{"compound": "Tc", "space_group": "Fm-3m", "method": "rev-vdW-DF2", "C44 [GPa]": 175.2, "Poisson's ratio (Voigt–Reuss–Hill average)": 0.299, "longitudinal sound speed in the polycrystalline material [km/s]": 6.654, "isotropic aggregate VS [km/s]": 3.564, "Debye temperature from elastic constants [K]": 487.4, "lab value": "Tc (A3, P63/mmc): Debye temperature 411 K; Tc (hcp, P63/mmc): Poisson's ratio 0.309 (polycrystal, 298 K), longitudinal speed of sound 6220 m/s (polycrystal, 298 K), transverse speed of sound 3270 m/s (polycrystal, 298 K)"}
{"compound": "trigonal C₂MoV", "space_group": "P-3m1, no. 164", "method": "PET-OMAD-S (machine-learned potential)", "C44 [GPa]": 233.8, "Poisson's ratio (Voigt–Reuss–Hill average)": 0.223, "longitudinal sound speed in the polycrystalline material [km/s]": 9.069, "isotropic aggregate VS [km/s]": 5.418, "Debye temperature from elastic constants [K]": 839.8}
{"compound": "tetragonal AgSe₂Tl", "space_group": "I-42d, no. 122", "method": "PET-OMAD-S (machine-learned potential)", "C44 [GPa]": 20.83, "Poisson's ratio (Voigt–Reuss–Hill average)": 0.366, "longitudinal sound speed in the polycrystalline material [km/s]": 3.112, "isotropic aggregate VS [km/s]": 1.431, "Debye temperature from elastic constants [K]": 157.3}
{"compound": "hexagonal GeLiSc", "space_group": "P6₃mc, no. 186", "method": "SevenNet-l3i5 (machine-learned potential)", "remark": "doubtful", "C44 [GPa]": 44.87, "Poisson's ratio (Voigt–Reuss–Hill average)": 0.241, "longitudinal sound speed in the polycrystalline material [km/s]": 5.403, "isotropic aggregate VS [km/s]": 3.154, "Debye temperature from elastic constants [K]": 405.2}
{"compound": "CaAl2C2", "space_group": "P-3m1", "method": "SevenNet-l3i5 (machine-learned potential)", "C44 [GPa]": 74.72, "Poisson's ratio (Voigt–Reuss–Hill average)": 0.197, "longitudinal sound speed in the polycrystalline material [km/s]": 8.970, "isotropic aggregate VS [km/s]": 5.508, "Debye temperature from elastic constants [K]": 765.1}
{"compound": "MgCd2Te3", "space_group": "P3m1", "method": "PET-OMAD-S (machine-learned potential)", "C44 [GPa]": 9.96, "Poisson's ratio (Voigt–Reuss–Hill average)": 0.361, "longitudinal sound speed in the polycrystalline material [km/s]": 3.245, "isotropic aggregate VS [km/s]": 1.515, "Debye temperature from elastic constants [K]": 156.9}
{"compound": "Sn2GeSi", "space_group": "P-4m2", "system": "+2% uniaxial strain along [001]", "method": "GGA-PBEsol", "C44 [GPa]": 39.59, "energy relative to the unstrained structure [meV atom⁻¹]": 2.180, "Poisson's ratio (Voigt–Reuss–Hill average)": 0.251, "longitudinal sound speed in the polycrystalline material [km/s]": 4.401, "isotropic aggregate VS [km/s]": 2.537, "Debye temperature from elastic constants [K]": 276.4}
{"compound": "tetragonal cesium superoxide", "method": "PET-OMAD-S (machine-learned potential)", "C44 [GPa]": 1.39, "Poisson's ratio (Voigt–Reuss–Hill average)": 0.383}
{"compound": "ZnTe", "space_group": "F-43m", "system": "at 1.5 GPa", "method": "GGA-PBEsol", "C44 [GPa]": 33.38, "Poisson's ratio (Voigt–Reuss–Hill average)": 0.313, "longitudinal sound speed in the polycrystalline material [km/s]": 3.919, "isotropic aggregate VS [km/s]": 2.044, "Debye temperature from elastic constants [K]": 226.4, "lab value": "ZnTe (F-43m) at ambient pressure: C44 31.2 GPa (300 K), Poisson's ratio 0.3 (isotropic average of measured elastic constants), longitudinal speed of sound 3.8 km/s (298 K); ZnTe (sphalerite, F-43m) at ambient pressure: Debye temperature 226 K (0 K)"}
{"compound": "cubic thallium hexafluorosilicate (Tl₂SiF₆)", "space_group": "Fm-3m, no. 225", "method": "GGA-PBEsol", "C44 [GPa]": 5.98, "Poisson's ratio (Voigt–Reuss–Hill average)": 0.384, "longitudinal sound speed in the polycrystalline material [km/s]": 2.316, "isotropic aggregate VS [km/s]": 1.004, "Debye temperature from elastic constants [K]": 132.7}
{"compound": "hcp yttrium", "system": "at 4 GPa", "method": "PET-OMAD-S (machine-learned potential)", "C44 [GPa]": 22.58, "Poisson's ratio (Voigt–Reuss–Hill average)": 0.295, "longitudinal sound speed in the polycrystalline material [km/s]": 3.839, "isotropic aggregate VS [km/s]": 2.071, "Debye temperature from elastic constants [K]": 225.6, "lab value": "Y (P63/mmc) at ambient pressure: C44 24.3 GPa (single crystal), longitudinal speed of sound 4.3 km/s, Debye temperature 248 K (calorimetric); Y (α, P63/mmc) at ambient pressure: Poisson's ratio 0.27, transverse speed of sound 2420 m/s"}
{"compound": "hexagonal rhodium monotelluride (RhTe)", "space_group": "P6₃/mmc, no. 194", "method": "PET-OMAD-S (machine-learned potential)", "C44 [GPa]": 35.71, "Poisson's ratio (Voigt–Reuss–Hill average)": 0.375, "longitudinal sound speed in the polycrystalline material [km/s]": 4.345, "isotropic aggregate VS [km/s]": 1.944, "Debye temperature from elastic constants [K]": 241.8}
{"compound": "AgCuAl", "space_group": "F-43m", "method": "r²SCAN", "C44 [GPa]": 7.54, "Drude ħω_p (rms average over x, y and z) [eV]": 9.317, "directionally averaged resistivity–mean free path product [10⁻¹⁶ Ω m²]": 7.050, "Poisson's ratio (Voigt–Reuss–Hill average)": 0.455, "longitudinal sound speed in the polycrystalline material [km/s]": 4.076, "isotropic aggregate VS [km/s]": 1.177}
{"compound": "fcc gold", "method": "GGA-PBEsol", "C44 [GPa]": 35.86, "Poisson's ratio (Voigt–Reuss–Hill average)": 0.434, "longitudinal sound speed in the polycrystalline material [km/s]": 3.293, "isotropic aggregate VS [km/s]": 1.123, "Debye temperature from elastic constants [K]": 148.0, "lab value": "C44 42 GPa (fcc), Poisson's ratio 0.42 (fcc, as drawn), longitudinal speed of sound 3.2 km/s, transverse speed of sound 1200 m/s, or 1.2 km/s (293 K, hard drawn), Debye temperature 175 K (from electrical resistivity)"}
{"compound": "scheelite-type BaMoO4", "space_group": "I41/a", "method": "GGA-PBEsol", "C44 [GPa]": 27.90, "Poisson's ratio (Voigt–Reuss–Hill average)": 0.325, "longitudinal sound speed in the polycrystalline material [km/s]": 4.390, "isotropic aggregate VS [km/s]": 2.237, "Debye temperature from elastic constants [K]": 294.1, "lab value": "Debye temperature 295 K (calorimetric, relaxation calorimetry at very low temperatures)"}
{"compound": "L12 ScPd3", "space_group": "Pm-3m", "method": "GGA-PBEsol", "C44 [GPa]": 96.87, "Poisson's ratio (Voigt–Reuss–Hill average)": 0.315, "longitudinal sound speed in the polycrystalline material [km/s]": 5.173, "isotropic aggregate VS [km/s]": 2.689, "Debye temperature from elastic constants [K]": 360.6}
{"compound": "hexagonal MoN₄Nb₂Zr", "space_group": "P-6m2, no. 187", "method": "PET-OMAD-S (machine-learned potential)", "C44 [GPa]": 156.6, "Poisson's ratio (Voigt–Reuss–Hill average)": 0.279, "longitudinal sound speed in the polycrystalline material [km/s]": 7.591, "isotropic aggregate VS [km/s]": 4.200, "Debye temperature from elastic constants [K]": 635.0}
{"compound": "tetragonal Al₄As₃Sb", "space_group": "I-42m, no. 121", "method": "GFN1-xTB (tight binding)", "C44 [GPa]": 32.69, "Poisson's ratio (Voigt–Reuss–Hill average)": 0.340, "Vickers hardness HV from an empirical formula [GPa]": 3.713, "longitudinal sound speed in the polycrystalline material [km/s]": 4.924, "isotropic aggregate VS [km/s]": 2.425, "Debye temperature from elastic constants [K]": 286.9}
{"compound": "HgCdS2", "space_group": "P3m1", "method": "Stillinger-Weber (force field)", "C44 [GPa]": 29.37, "Poisson's ratio (Voigt–Reuss–Hill average)": 0.286, "longitudinal sound speed in the polycrystalline material [km/s]": 4.149, "isotropic aggregate VS [km/s]": 2.273, "Debye temperature from elastic constants [K]": 258.1}
{"compound": "trigonal BaP₂Pb₂", "space_group": "P-3m1, no. 164", "method": "DFT-LDA", "C44 [GPa]": 25.18, "Poisson's ratio (Voigt–Reuss–Hill average)": 0.409}
{"compound": "rhombohedral zinc metasilicate (ZnSiO₃)", "space_group": "R-3c, no. 167", "method": "MACE-MPA-0 (machine-learned potential)", "C44 [GPa]": 24.59, "Poisson's ratio (Voigt–Reuss–Hill average)": 0.345, "longitudinal sound speed in the polycrystalline material [km/s]": 6.089, "isotropic aggregate VS [km/s]": 2.959, "Debye temperature from elastic constants [K]": 442.1}
{"compound": "fcc silver", "method": "GGA-PBE", "C44 [GPa]": 41.99, "Drude ħω_p (rms average over x, y and z) [eV]": 8.975, "directionally averaged resistivity–mean free path product [10⁻¹⁶ Ω m²]": 8.682, "Poisson's ratio (Voigt–Reuss–Hill average)": 0.362, "longitudinal sound speed in the polycrystalline material [km/s]": 3.583, "isotropic aggregate VS [km/s]": 1.664, "lab value": "C44 46.1 GPa (fcc, 298 K), plasma energy 9.01 eV (Drude fit by eye to infrared optical constants), Poisson's ratio 0.37 (polycrystal, 295 K), longitudinal speed of sound 3650 m/s (298 K), transverse speed of sound 1.61 km/s (polycrystal, 295 K)"}
{"compound": "B2 HfRu", "space_group": "Pm-3m, no. 221", "method": "GGA-PBEsol", "C44 [GPa]": 84.72, "Poisson's ratio (Voigt–Reuss–Hill average)": 0.292, "longitudinal sound speed in the polycrystalline material [km/s]": 5.017, "isotropic aggregate VS [km/s]": 2.718, "Debye temperature from elastic constants [K]": 355.2}
{"compound": "trigonal Bi₂CaMg₂", "space_group": "P-3m1, no. 164", "system": "at 4 GPa", "method": "PET-OMAD-S (machine-learned potential)", "C44 [GPa]": 32.23, "Poisson's ratio (Voigt–Reuss–Hill average)": 0.278, "longitudinal sound speed in the polycrystalline material [km/s]": 3.750, "isotropic aggregate VS [km/s]": 2.079, "Debye temperature from elastic constants [K]": 230.2}